First-principles data

We ran DFT (PBEsol) on the (100) facet of TaAs$_{2}$ (tantalum diarsenide) (No. 12) (16.2 Å film) and found that its vacuum work function is 4.8 eV.
When the (110) surface of rock-salt NaBr (Fm-3m) (10.5 Å film) is calculated with DFT (LDA), the calculated direct gap E$_{g}$,dir is 3.546 eV. In experiments on bulk NaBr (Fm-3m), the band gap is 7.1 eV.
When Pd$_{4}$Te$_{3}$SeS$_{4}$ (No. 1) is calculated with PET-OMAD-S+D3(BJ) (machine-learned potential) (remark: doubtful: it relaxed to a cell whose proportions differ from the given one's by over 8%), the mean atomic volume is 21 Å³ per atom.
We ran DFT (PBE) on Au$_{2}$Cu$_{2}$InSn (No. 107) (remark: doubtful: it includes the strain energy of another functional's geometry) and found that its formation energy is -0.1 eV per atom.
When a 2D sheet of ordered WS$_{0.5}$Se$_{1.5}$ (No. 12) (1 layer) is calculated with DFT (LDA) (remark: doubtful), the EA is 3.7 eV.
We ran PW91 on the (10$\bar{1}$0) facet of RuNi (No. 166) (3.8 Å film) and found that its near-Fermi-level density of states (DOS, window half-width ≈ 0.2 eV) is 2.147 states/eV per atom.
We ran DFT (r2SCAN) on L10 PdPt (remark: doubtful) and found that its near-Fermi-level density of states (DOS, window half-width ≈ 0.4 eV) is 1.471 states/eV per atom.
When VMoCo$_{4}$ (No. 12) is calculated with PET-OMat-S (machine-learned potential), the formation energy is 0.0 eV per atom.
We ran PET-OMat-S (machine-learned potential) on TiMoCo2Si2 (Pmc21) (remark: without LO-TO splitting) and found that its ω$_{max}$(Γ) is 460 cm⁻¹.
We ran DFT (r2SCAN) on the (11-20) surface of MgSnAs2 (R3m) (8.6 Å film) and found that its EA is 4.5 eV.
We ran PET-OMat-S (machine-learned potential) on a neutral C vacancy (VC) (next to 1 Ge and 3 Si) in GeSi$_{2}$C$_{3}$ (No. 156) (24-atom cell, from the pure elements) and found that its E$_{f}$ is 3.3 eV.
When the (110) surface of Hf2TiC3 (I4/mmm) (6.8 Å film) is calculated with DFT (PBEsol), the near-Fermi-level density of states (DOS, window half-width ≈ 0.2 eV) is 0.199 states/eV per atom.